Calculated properties

- Ba<sub>4</sub>MnRe<sub>2</sub>O<sub>12</sub> [R-3m], V<sub>O</sub> (q = 0): r2SCAN meta-GGA total magnetic moment change ΔM upon vacancy formation 0.17 Bohr magnetons
- Sr<sub>8</sub>Fe<sub>8</sub>O<sub>23</sub> [I4/mmm]: r2SCAN meta-GGA density 5.54 g/cm3, decomposition energy (negative if stable) 2 meV/atom, E<sub>coh</sub> per atom 5.31 eV/atom, density of states at the Fermi energy 0.08 per eV per atom
- AgCSO3F3 [R-3]: r2SCAN+rVV10 average volume per atom 13.8 Å³ per atom [experimental value: volume = 14.78 Å³/atom (100 K, diffraction)]
- TlAg<sub>7</sub>Ga<sub>8</sub>O<sub>16</sub> [P1]: r2SCANh computed bandgap energy 2.03 eV
- Zr4BN3 [Pm-3m], (100) surface: the study of adsorption in BEEF-vdW (on RPBE's structures) BEEF-vdW ensemble standard deviation of the CO adsorption energy 0.22 eV
- Zr<sub>2</sub>V<sub>2</sub>FeCo [P2<sub>1</sub>/m]: r2SCAN meta-GGA incompressibility 128 GPa
- Cu2ZnGeS4 [Pc]: r2SCAN meta-GGA enthalpy of formation -0.57 eV/atom
- shandite Co<sub>3</sub>InSnS<sub>2</sub>: r2SCAN meta-GGA incompressibility 114 GPa
- pyrochlore In<sub>2</sub>Ru<sub>2</sub>O<sub>7</sub>: r2SCAN meta-GGA density 7.25 g/cm3, decomposition energy (negative if stable) 49 meV/atom, E<sub>coh</sub> per atom 4.83 eV/atom
- NaBi<sub>5</sub>Ta<sub>4</sub>O<sub>18</sub> [Cm]: r2SCAN+rVV10, without spin-orbit coupling, averaged at 300 K, over all directions average effective mass of holes 3.64 m0
- LiAsF<sub>6</sub> [R-3]: r2SCAN+rVV10 density 3.70 g/cm3, decomposition energy (negative if stable) -141 meV/atom, E<sub>coh</sub> per atom 3.88 eV/atom
- ZnGaPbSb<sub>3</sub>(0 0 1) surface [Imm2]: r2SCAN+rVV10 E<sub>surf</sub> 0.60 J m-2
- Zn2SiTe4 [I-42m]: r2SCAN+rVV10 enthalpy of formation -0.33 eV/atom
- RbPt4Ge4 [I4/m], (310) surface: r2SCAN meta-GGA E<sub>surf</sub> 0.79 J m-2
- SmNb<sub>2</sub>N<sub>4</sub>(0 0 1) surface [Pnma]: r2SCAN meta-GGA E<sub>surf</sub> 1.41 J m-2
- LiBiO<sub>2</sub>(0 1 0) surface [Ibam]: the study of adsorption in HSE06+D4 (starting from r2SCAN+rVV10's structures) CO adsorption energy (HSE06+D4) -0.20 eV